Task: estimate the r2SCAN result for Cs2NaIrF6 (Fm-3m).
Answer: theoretical least direct gap 2.84 eV

Q: What does HSE06 give for CuK₅O₂Te (P4/mmm)?
A: The theoretical least direct gap is 2.62 eV.

Q: What does HSE06 give for palladium thiophosphate (P3̄m1)?
A: The theoretical least direct gap is 2.80 eV.

Q: What does r2SCAN give for Zr₂Ag₂F₁₁ (Cmmm)?
A: The theoretical least direct gap is 0.50 eV.

Q: What does r2SCANh give for chalcopyrite copper thiogallate (I4̄2d)?
A: The theoretical least direct gap is 2.03 eV, the density is 4.41 g/cm³ and the energy above competing phases is -97 meV/atom.
When CuGaS2 (I-42d) is measured, the band gap is 2.4 eV (chalcopyrite) and the density is 4.4 g/cm³ (gallite, calculated from lattice constants, X-ray cell).

Q: What does HSE06 give for Ag₃K₃Sb₂ (R3̄m)?
A: The theoretical least direct gap is 1.79 eV and the density is 4.43 g/cm³.

Q: What does HSE06 give for Co₂BeO₄ (Fd3̄m)?
A: The theoretical least direct gap is 4.07 eV.

Q: What does HSEsol give for LiAgIn2Te4 (I-42m)?
A: The theoretical least direct gap is 1.24 eV and the density is 5.50 g/cm³.

Q: What does HSE06 give for HfNaCsF₆ (F4̄3m)?
A: The theoretical least direct gap is 9.45 eV, the density is 4.31 g/cm³ and the energy above competing phases is 16 meV/atom.

Task: estimate the HSE06 result for Tm₄N₂S₃ (C2/m) (remark: 4f levels left out).
Answer: theoretical least direct gap 2.40 eV

Task: estimate the r2SCAN+U result for Ni₄Mg₃O₈ (C2/m).
Answer: theoretical least direct gap 1.45 eV

Q: What does PBE give for Ta₂Zr₃Fe₂O₁₃ (Cm)?
A: The theoretical least direct gap is 0.11 eV.